| formula | space group | system | functional | volume [Å³/atom] | lab value |
|---|---|---|---|---|---|
| NTiW | Cm, no. 8 | -2.25% biaxial strain in the (001) plane | r²SCAN | 11.8 | - |
| ordered Cd0.25Zn0.75Se | P3m1, no. 156 | - | GGA-PBE | 25.1 | - |
| Al2O6SrZr | P4/mmm, no. 123 | at 6 GPa | r²SCAN | 9.7 | - |
| calcium-ferrite-type CaCo2O4 | - | - | GGA-PBEsol | 9.2 | - |
| C2N2Ta3W | Cm, no. 8 | -2.4% biaxial strain in the (100) plane | PET-OMAD-S (machine-learned potential) | 10.3 | - |
| CrFe2Hf | P4/mmm, no. 123 | - | GGA-PBE | 13.3 | - |
| BInSb2 | P-4m2, no. 115 | -1% biaxial strain in the (001) plane | PET-OMAD-S (machine-learned potential) | 25.0 | - |
| Bh CoPt | P-6m2 | - | MACE-MPA-0 (machine-learned potential) | 13.7 | CoPt (P4/mmm): volume = 13.34 Å³/atom (diffraction) |